rhombohedral Fe<sub>2</sub>Ni<sub>5</sub> (R-3m, rhombohedral) by MACE-MPA-0 (machine-learned potential) → elastic modulus C<sub>44</sub> 68.44 GPa, Poisson's ratio (Voigt–Reuss–Hill average) 0.319, longitudinal acoustic velocity (polycrystalline average) 5.874 km s⁻¹, speed of sound (shear waves, polycrystal) 3.027 km s⁻¹, Debye temperature from elastic constants 449.4 K
α-NaBH<sub>4</sub> (F-43m, cubic) by PBE → average volume per atom 10 Å³/atom
Ba2ZrMnO6 (Fm-3m) by r²SCAN → largest atomic spin magnetic moment 2.850 Bohr magnetons
NiAs-type ZrTe (P63/mmc) by optB86b-vdW → mean density of states in a window of roughly ±0.2 eV centred on E<sub>F</sub> 0.343 states/eV per atom, energy relative to the Pnma phase 27.61 meV per atom
layered lithium cobaltate (R-3m), +2% (0001) biaxial strain by PBEsol+U → orientationally averaged electronic relative permittivity ε<sub>r</sub>,∞ 6.085, mean long-wavelength refractive index 2.467
tetragonal ordered Sc<sub>0.5</sub>Al<sub>0.5</sub>N (P4/mmm, tetragonal), using the ScGaN<sub>2</sub> cell parameters by PET-OMAD-S (machine-learned potential) → compression modulus 185 GPa
tetragonal ZrAu<sub>2</sub> (I4/mmm, tetragonal), using the TiAu<sub>2</sub> cell parameters by PBE → mean density of states in a window of roughly ±0.2 eV centred on E<sub>F</sub> 0.465 states/eV per atom, average v<sub>F</sub> 2.528 10⁵ m/s
monoclinic SiGeP<sub>2</sub>O (P2<sub>1</sub>, monoclinic) by rSCAN → reciprocal of the direction-averaged inverse hole effective mass 0.766 m_e
wurtzite GaSb (P63mc) by PBEsol (remark: doubtful: the gap is so narrow that the bands may be crossed or inverted) → calculated min. direct gap 0.021 eV; vs measured: GaSb (P63mc): band gap = 0.84 eV (nanostructure, monochromated valence EELS onset)
WC3O8 (C2), at 16 GPa by PBEsol → longest W–neighbour distance in the first coordination sphere 1.976 angstrom, change in cell volume -10.09 %
orthorhombic AlB<sub>3</sub>Sb<sub>4</sub> (Amm2, orthorhombic) by HSE06@PBE (remark: doubtful: the step to a band edge, which was taken from another method's bands, may not hold here) → calculated band gap 0.4 eV
orthorhombic ZrSn<sub>3</sub>O<sub>8</sub> (Fmm2, orthorhombic), at 3 gigapascals by PBEsol → lattice constant a 6.363 angstrom, unit-cell edge length b 14.63 angstrom, unit-cell edge length c 14.70 angstrom, calculated density 2.791 g/cm³, mean NN distance 1.907 angstrom, mean Zr-site bond distance (CN = 4) 1.918 angstrom